Simulation summary

r2SCAN predicts that L12 Ir₃Sc (space group Pm3̄m, No. 221) has an electron-phonon coupling constant λ of 0.884 and an electron mean free path (EMFP) at room temperature of 3.673 nm. r2SCAN gives Al₃B₂As₄Sb (space group R3m, No. 160) a near-Fermi-level density of states (DOS, window half-width ≈ 0.2 eV) of 0.050 states/eV per atom. CAM-B3LYP predicts that Mg₇Se₂Te₅ (space group R3m, No. 160) (remark: doubtful: the k-mesh, or the interpolation on it, may be too coarse) has a calculated bandgap energy of 7.75 eV. Experimentally, Mo2ZrO8 (Pmn21) has a volume of 17.87 Å³/atom (diffraction). r2SCAN+SOC gives LT-Mo₂ZrO₈ an average volume per atom of 18.1 A^3/atom. PBEsol gives Ga₄In₂PAs₅ (space group P3m1, No. 156) a ΔH_f of -0.25 eV per atom. HSE06 gives Sn₂Zn₂As₃Sb (space group C2, No. 5) a CBM effective mass of 0.03 m₀. Measurements on TiC (Fm-3m) find a volume of 10.13 Å³/atom (diffraction). r2SCAN-L gives B1 TiC an average volume per atom of 10.2 A^3/atom. MEAM (force field) predicts that Cu3Au-type NiPt₃ (remark: without LO-TO splitting) has an ω_max(Γ) of 211 1/cm. PBEsol on HSE06 bands with spin–orbit coupling predicts that Zn₂SeTe (space group R3m, No. 160) ((0001) in-plane biaxial strain of +1%) has an electron mobility averaged over all directions at room temperature of 708.5 cm² V⁻¹ s⁻¹, an average in-plane electron mobility at room temperature (strain plane) of 691.9 cm² V⁻¹ s⁻¹, an electron mobility μ_e normal to the strain plane at room temperature of 741.6 cm² V⁻¹ s⁻¹, a μ_p at room temperature (isotropic average) of 153.2 cm² V⁻¹ s⁻¹, a hole mobility at room temperature averaged over directions in the strained plane of 207.5 cm² V⁻¹ s⁻¹ and a hole mobility μ_h normal to the plane of strain at room temperature of 44.72 cm² V⁻¹ s⁻¹. PBEsol predicts that AlWCo₂ (space group P4/mmm, No. 123) has a C13 of 174.1 GPa, a C33 of 368.8 GPa, a C44 of 186.8 GPa, a VRH Poisson's ratio of 0.254, a polycrystalline P-wave velocity of 6.241 km s⁻¹ and a S-wave velocity of the polycrystalline material of 3.583 km s⁻¹. MACE-MPA-0+D3(BJ) (machine-learned potential) gives ZrMgN₂ (space group R3̄m, No. 166) ((0001) in-plane biaxial strain of -2%) an average volume per atom of 10.9 A^3/atom. WC predicts that CuAgV₄C₂ (space group P6̄m2, No. 187) has a ΔH_f of -0.26 eV per atom. PBEsol gives Bi₄P₂Se₃S (space group Cm, No. 8) a ΔH_f of -0.21 eV per atom. RPA@r2SCAN gives CdTi₂ (space group I4/mmm, No. 139) a ΔH_f of -0.09 eV per atom. LAK gives AgIn2 (space group P4/mmm) a ΔH_f of -0.02 eV per atom. revTPSS predicts that SrCaICl₃ (space group R3m, No. 160) (remark: doubtful: it relaxed to a cell whose proportions differ from the given one's by over 8%) has a directionally averaged hole effective mass (harmonic mean) of 1.364 m₀. LDA gives ZrGe (space group Cmcm, No. 63) ((001) in-plane biaxial strain of +1.5%) a frequency of the lowest Γ-point optical mode (negative values denote imaginary frequencies) of 94.13 1/cm. HSE06 gives W3Nb (space group Pmm2) a calculated bandgap energy of 0.00 eV. rVV10 predicts that Sn₃S₂Se₄ (space group P3m1, No. 156) (uniaxially strained by -0.5% along [0001]) (remark: without LO-TO splitting) has an ω_max(Γ) of 289 1/cm. r2SCAN predicts that Zn₄Be₂S₂TeSe₃ (space group C2, No. 5) has an average volume per atom of 20.6 A^3/atom. r2SCAN predicts that NiSc₂As (space group Amm2, No. 38) (remark: without LO-TO splitting) has an ω_max(Γ) of 257 1/cm. vdW-DF2 gives Zn₂InNi₂Ca (space group P3̄m1, No. 164) a near-Fermi-level density of states (DOS, window half-width ≈ 0.2 eV) of 0.521 states/eV per atom, a G_H of 17.91 GPa, a modulus of elasticity (Hill average) of 48.27 GPa, a C11 of 97.54 GPa, a C12 of 61.69 GPa and a C13 of 40.29 GPa. SevenNet-0 (machine-learned potential) predicts that MgV₄C₂Sb (space group P6̄m2, No. 187) has a frequency of the lowest Γ-point optical mode (negative values denote imaginary frequencies) of 54.73 1/cm. When Zn2MgO3 (alloy, P63mc) is measured, the band gap is 3.99 eV (film, optical transmission). HSE06 gives Zn₂MgO₃ (space group P3m1, No. 156) a calculated bandgap energy of 2.98 eV.